In2Ag4Cl5Br (space group P3m1), (10-10) in-plane biaxial strain of -1% by DFT (PBE) -> cell parameter along the c axis 23.30 Å, theoretical density 3.942 g/cc, nearest-neighbor distance averaged over all atoms 2.716 Å, d_min(Ag–first shell) 2.596 Å, first-shell Ag bond distance (max.) 2.701 Å, strain perpendicular to the (10-10) plane 1.386 %
MgCdS2 (space group R3m), (10-10) in-plane biaxial strain of +1.5% by DFT (PBEsol) -> cell parameter along the c axis 20.12 Å, theoretical density 3.481 g/cc, nearest-neighbor distance averaged over all atoms 2.478 Å, d_min(Cd–first shell) 2.523 Å, first-shell Cd bond distance (max.) 2.538 Å, strain perpendicular to the (10-10) plane -1.635 %
NaO4I (space group I4_1/a), [110] axis strained uniaxially by -1.2% by DFT-LDA -> cell parameter along the c axis 11.39 Å, theoretical density 4.644 g/cc, nearest-neighbor distance averaged over all atoms 1.883 Å, d_min(I–first shell) 1.781 Å, first-shell I bond distance (max.) 1.784 Å, mean ε_trans 0.367 %; vs expt.: unstrained NaO4I (scheelite type, I41/a): a = 5.32, c = 11.93 Å; unstrained NaO4I (tetragonal, I41/a): density 4.12 g/cm³ (single crystal)
Cs5Sr2As3 (space group I4/mmm), -0.75% biaxial strain in the (100) plane by DFT (PBE) -> cell parameter along the c axis 26.47 Å, theoretical density 4.112 g/cc, nearest-neighbor distance averaged over all atoms 3.570 Å, d_min(Cs–first shell) 3.752 Å, first-shell Cs bond distance (max.) 4.030 Å, strain perpendicular to the (100) plane 0.610 %
AgNi2Al (space group P3m1), (10-10) in-plane biaxial strain of -1.2% by DFT (PBE) -> cell parameter along the c axis 8.262 Å, theoretical density 7.774 g/cc, nearest-neighbor distance averaged over all atoms 2.510 Å, d_min(Al–first shell) 2.429 Å, first-shell Al bond distance (max.) 2.806 Å, strain perpendicular to the (10-10) plane 1.216 %
HgZn4S5 (space group R3m), -0.5% uniaxial strain along [1-100] by DFT (PBEsol) -> cell parameter along the c axis 47.71 Å, theoretical density 5.083 g/cc, nearest-neighbor distance averaged over all atoms 2.335 Å, d_min(Zn–first shell) 2.304 Å, first-shell Zn bond distance (max.) 2.343 Å, mean ε_trans 0.154 %
ZrTiS4 (space group Pmmn) by DFT (PBE) (remark: doubtful) -> cell parameter along the c axis 17.55 Å
YLuAl2O6 (space group P-3m1), (10-10) in-plane biaxial strain of -2% by r2SCAN meta-GGA -> cell parameter along the c axis 11.21 Å, theoretical density 6.070 g/cc, nearest-neighbor distance averaged over all atoms 1.904 Å, d_min(Lu–first shell) 2.204 Å, first-shell Lu bond distance (max.) 2.227 Å, strain perpendicular to the (10-10) plane 2.129 %
SrScB4C4 (space group P4/m), [110] axis strained uniaxially by -3% by DFT (PBEsol) -> cell parameter along the c axis 3.592 Å, theoretical density 3.697 g/cc, nearest-neighbor distance averaged over all atoms 1.733 Å, d_min(Sc–first shell) 2.595 Å, first-shell Sc bond distance (max.) 2.744 Å, mean ε_trans 0.725 %
hcp Ru, (10-10) in-plane biaxial strain of -1.6% by DFT (PBE) -> cell parameter along the c axis 4.222 Å, theoretical density 12.46 g/cc, nearest-neighbor distance averaged over all atoms 2.628 Å, d_min(Ru–first shell) 2.628 Å, first-shell Ru bond distance (max.) 2.733 Å, strain perpendicular to the (10-10) plane 1.077 %; vs expt.: unstrained Ru (hcp, P63/mmc): a = 2.704, c = 4.282 Å (298 K); unstrained Ru (hexagonal, P63/mmc): density 12.41 g/cm³ (293 K)
CeRu2Si2 (space group I4/mmm), (100) in-plane biaxial strain of -3% by DFT (PBEsol) -> cell parameter along the c axis 9.314 Å, theoretical density 8.255 g/cc, nearest-neighbor distance averaged over all atoms 2.476 Å, d_min(Ru–first shell) 2.337 Å, first-shell Ru bond distance (max.) 2.382 Å, strain perpendicular to the (100) plane 2.809 %; vs expt.: unstrained CeRu2Si2 (body-centred tetragonal ThCr2Si2 type, I4/mmm): a = 4.197, c = 9.797 Å (diffraction)
Ga2NP (space group P-4m2), [100] axis strained uniaxially by -3.6% by DFT (PBE) -> cell parameter along the c axis 5.106 Å, theoretical density 4.882 g/cc, nearest-neighbor distance averaged over all atoms 2.107 Å, d_min(P–first shell) 2.293 Å, first-shell P bond distance (max.) 2.306 Å, mean ε_trans 0.859 %
LuNbO4 (space group P-4m2) by DFT (PBEsol) (remark: doubtful) -> cell parameter along the c axis 5.236 Å, average of the 4 shortest interatomic distances from the Lu site 2.116 Å
2H-WSe2 (space group P63/mmc), +3% uniaxial strain along [11-20] by PBE+D3(BJ) -> cell parameter along the c axis 12.73 Å, theoretical density 9.341 g/cc, nearest-neighbor distance averaged over all atoms 2.529 Å, d_min(Se–first shell) 2.529 Å, first-shell Se bond distance (max.) 2.551 Å, mean ε_trans -0.519 %; vs expt.: unstrained WSe2 (2H hexagonal, P63/mmc): a = 3.282, c = 12.96 Å (quoted from earlier work); unstrained WSe2 (P63/mmc): density 9.2 g/cm³
Ti3Mo3Al2C4 (space group P3m1), (10-10) in-plane biaxial strain of +2% by DFT (PBE) -> cell parameter along the c axis 19.07 Å, theoretical density 5.758 g/cc, nearest-neighbor distance averaged over all atoms 2.227 Å, d_min(Mo–first shell) 2.098 Å, first-shell Mo bond distance (max.) 2.244 Å, strain perpendicular to the (10-10) plane -1.106 %
BaSrIrO4 (space group I4mm), [100] axis strained uniaxially by -4.5% by DFT (PBE) -> cell parameter along the c axis 13.30 Å, theoretical density 7.663 g/cc, nearest-neighbor distance averaged over all atoms 2.179 Å, d_min(Ba–first shell) 2.591 Å, first-shell Ba bond distance (max.) 2.949 Å, mean ε_trans 1.755 %